Simulation summary

We ran LDA on C3Ga2N3V8 (space group P-3m1) and found that its average DOS within approximately ±0.4 eV of the Fermi level is 0.622 states/eV per atom.

We ran GW (G₀W₀@r2SCAN) on the point defect Fe_{Cr} in BaCrS2 (space group P4/nmm) (1 in 8) and found that its theoretical maximum bandgap in the neighbourhood of the Fermi energy is 1.032 eV and its theoretical energy gap between occupied and unoccupied states is 1.032 eV.

When Ni2SnAs (space group Pmmn) is calculated with mBEEF, the average DOS within approximately ±0.2 eV of the Fermi level is 0.506 states/eV per atom.

When a two-dimensional crystal of GaSe (space group C2/m) (2 layers) is calculated with SOGGA, the ionization potential is 5.4 eV. In the lab, GaSe (P-6m2) shows an ionisation energy of 5.4 eV (ultraviolet photoemission in ultrahigh vacuum).

We ran HISS on AlBa2Pt2 (11-20) (space group R-3m) (6.5 Å film) and found that its theoretical E_gap is 0.0 eV.

We ran HSE06 on the point defect As_{Sb} in Ca3NSb (space group P63/mmc) (1 in 6) (remark: doubtful: it includes the strain energy of another functional's geometry) and found that its substitution energy is 0.3 eV.

When Na2O6TeZr (11-20) (space group R-3) (11.1 Å film) is calculated with sX-LDA, the theoretical E_gap is 3.8 eV.

When MgO3Si post-perovskite is calculated with HSE06, the cell length a is 2.679 Å, the lattice constant b is 9.085 Å, the length of lattice vector c is 6.646 Å, the ρ is 4.122 g/cm³, the average nearest-neighbor distance ⟨dNN⟩ is 1.839 Å and the separation of the closest pair of atoms is 1.788 Å. Experiment gives MgO3Si (enstatite (orthorhombic pyroxene), Pbca) a density of 3.198 g/cm³ (single crystal, 298 K).

We ran GAM on ScNi2AsO6 (space group R3) and found that its highest spin magnetic moment among all atomic sites is 1.413 Bohr magnetons.

When AlCuPtZr (110) (space group F-43m) (6.7 Å film) is calculated with r2SCAN, the average DOS within approximately ±0.2 eV of the Fermi level is 0.648 states/eV per atom.

When the point defect Au_{Ni} in AgAl6Cu2Ni (space group P3m1) (1 in 4) is calculated with HSE06, the average DOS within approximately ±0.4 eV of the Fermi level is 0.235 states/eV per atom.

When CoY2Zn (110) (space group Fm-3m) (12.0 Å film) is calculated with LDA, the electron work function is 3.5 eV.

We ran TASK on Mg2N2Zn (110) (space group I4/mmm) (13.3 Å film) and found that its theoretical minimum direct band gap is 1.604 eV.

We ran LDA on the point defect Ba_{i}^0 in BaBiSe3 (space group P-1) (30-atom cell) and found that its theoretical maximum bandgap in the neighbourhood of the Fermi energy is 0.420 eV and its theoretical energy gap between occupied and unoccupied states is 0.420 eV. Experimentally, undoped BaBiSe3 (orthorhombic BaBiSe3 type, P212121) has a band gap of 0.9 eV (powder, 300 K, diffuse reflectance).

We ran v2-sregTM on InIr2O6 (space group P-31m) and found that its average DOS within approximately ±0.4 eV of the Fermi level is 0.599 states/eV per atom, its DOS spin polarization near EF is -20.42 % and its highest spin magnetic moment among all atomic sites is 0.864 Bohr magnetons.

When the (100) surface of CsK2OsO4 (space group I-4m2) (12.8 Å film) is calculated with HSE06, the highest spin magnetic moment among all atomic sites is 0.421 Bohr magnetons.